| Crystal | Space group | System | experiment | Functional | Remark | net spin moment [μB/atom] |
|---|---|---|---|---|---|---|
| Zn6CuMn | P4/mmm | +3% biaxial strain in the (001) plane, other dimensions held | - | DFT-PBEsol | - | 0.4 |
| Co6CrY | P4/mmm | - | - | DFT (r2SCAN) | doubtful | 0.6 |
| Pd5Ni2Sb | I4/mmm | - | - | OFR2 | - | 0.2 |
| Fe2PtAl3 | P4/mmm | +1% uniaxial strain along [100] | - | SOGGA | - | 0.1 |
| Fe5Co4Ni | P4/m | - | Fe5Co4Ni (alloy, Im-3m): saturation moment per atom = 2.126 μB (300 K, VSM saturation at room temperature) | optPBE-vdW | - | 2.1 |
| GaFeMnV | F-43m | +3.6% uniaxial strain along [111] | unstrained GaFeMnV (alloy, disordered L2_1-type Heusler, Fe/Mn mixed 50:50, Fm-3m): saturation moment per atom = 0.23 μB (5 K, isothermal magnetization) | rVV10 | - | 0.2 |
| Mn3VNb2 | P63/mmc | spins parallel | - | WC | doubtful | 0.4 |
| Ag2CoSc3 | P4/mmm | +1.5% biaxial strain in the (001) plane | - | MS0 | - | 0.1 |
| V2ZnMgO6 | Amm2 | spins parallel | - | DFT (r2SCAN) | - | 0.2 |
| WCo | Pm-3m | on the lattice of CoFe | - | DFT (LDA) | - | 0.0 |
| PbRh2Cr | I4/mmm | - | - | optB88-vdW | - | 0.0 |
| Hf2Mn2CSi2 | I4/mmm | - | - | PBEsol+SOC | - | 0.2 |
| MnLiI4 | P2/m | - | - | PBEsol+SOC | - | 0.7 |
| PtNi | P2/m | +2% uniaxial strain along [001] | unstrained PtNi (disordered, Fm-3m): saturation moment per atom = 0.25 μB (disordered, vibrating sample magnetometer) | DFT-PBEsol | - | 0.5 |
| Mn6PdFe2 | C2/m | on the lattice of Fe2PdNi6 | - | DFT-PBEsol | doubtful | 0.2 |
| Ba3NbFe2S9 | P-3m1 | at 2 GPa | - | OFR2 | - | 0.5 |
| NiTa3 | Pm-3n | on the lattice of Ta3Pd | - | DFT (r2SCAN) | - | 0.0 |
| Sc2Pr2CaO7 | I4/mmm | on the lattice of SrPr2Sc2O7 | - | DFT (r2SCAN) | - | 0.3 |
| Al3Pt2Co3 | R-3m | on the lattice of Co3Pt2Ni3 | - | hybrid DFT (HSE06) | - | 0.8 |
| Fe3CrS6 | R-3 | - | - | hybrid DFT (HSE06) | - | 0.0 |
| FeCaOSe | P21 | - | - | DFT (r2SCAN) | - | 0.0 |
| SrBaHfVO6 | F-43m | spins ferromagnetic | - | DFT (r2SCAN) | - | 0.1 |
| Cu2CeLaSi2 | P-6m2 | - | - | PBEsol+SOC | - | 0.1 |
| MnFeSe2 | P-4m2 | +1.5% uniaxial strain along [001] | - | r2SCAN+D3(BJ) | - | 1.0 |